DFT results

DFT-r2SCAN gives rhombohedral Na₂InBiCl₆ (R3) (using the Na₂InBiBr₆ cell parameters) an effective mass of electrons of 1.07 mₑ.
DFT (LDA) gives monoclinic SnPtSe₄ (C2/m) a calculated direct band gap of 0.753 eV.
DFT (LDA) gives Pd4Ag5 (C2/m) (-0.75% biaxial strain in the (001) plane) an electronic DOS in a window of about ±0.2 eV centered on the Fermi energy of 0.344 states/eV per atom.
SG4 gives monoclinic LaAg₅Se₄ (C2/m) (+1.6% equibiaxial strain in (100)) a mean atomic volume of 23.5 A^3/atom.
revTPSS gives HfAg3 (P4/nmm) a calculated bandgap of 0.00 eV.
DFT (LDA) gives triclinic C₃H₅N₉ (P1̄) (+1% equibiaxial strain in (001)) a calculated direct band gap of 3.393 eV.
RS-DDH gives trigonal SrZnS₂O₈ (P3̄) a calculated direct band gap of 9.287 eV.
PBEsol+DMFT predicts that tetragonal MnFe₅Cd₄ (P4/mmm) has a largest persistent d-electron local moment in the paramagnet of 2.344 μB and a max. instantaneous d moment of 2.577 μB.
DFT-r2SCAN gives tetragonal FeCo₃Zn₄ (P4/mmm) (using the FeCo₃Al₄ cell parameters) a calculated bandgap of 0.00 eV.
BEEF-vdW gives rhombohedral NaHoO₂ (R3̄m) a net magnetic moment μ of 1.00 μ_B/atom.
DFT-r2SCAN gives monoclinic Na₂NiPbO₄ (P2/m) a lattice parameter a of 5.441 Å, a lattice parameter b of 3.235 Å, a unit-cell parameter c of 5.671 Å, a ρ_calc of 6.580 g/cm^3, a mean NN distance of 2.187 Å and a ∠(a, c) of the conventional cell of 108.1 deg.
DFT-PBEsol gives monoclinic Cd₂HgS₂Te (Cm) a mean atomic volume of 27.9 A^3/atom.
DFT (LDA) predicts that triclinic C₂₀H₁₆Br₄FeS₈Se₈ (P1̄) (-1.6% equibiaxial strain in (010)) has an electronic DOS in a window of about ±0.4 eV centered on the Fermi energy of 0.117 states/eV per atom, a spin polarization near E_F of -40.93 % and a largest local spin magnetic moment μ_spin of 3.486 μB.
SevenNet-0 (machine-learned potential) predicts that tetragonal ZrSiO₄ (zirconium(IV) silicate) (I4₁/amd) (-1% equibiaxial strain in (110)) has a mean atomic volume of 11.2 A^3/atom. When unstrained ZrSiO4 (I41/amd) is measured, the volume is 10.90 Å³/atom (diffraction).
r²SCAN+rVV10 gives La4CoBiSb (Amm2) (-1.5% uniaxial strain along [100]) an electronic DOS in a window of about ±0.2 eV centered on the Fermi energy of 0.657 states/eV per atom, an E(ε) − E(0) of 2.065 meV atom⁻¹ and a stress along the uniaxial loading direction (positive for tension) of -1.567 GPa.
PBEsol+D3(BJ) gives triclinic C₁₅H₁₅N₃O₂ (P1̄) (external pressure of 3 GPa) a m_h* (harmonic average over directions) of 2.232 mₑ.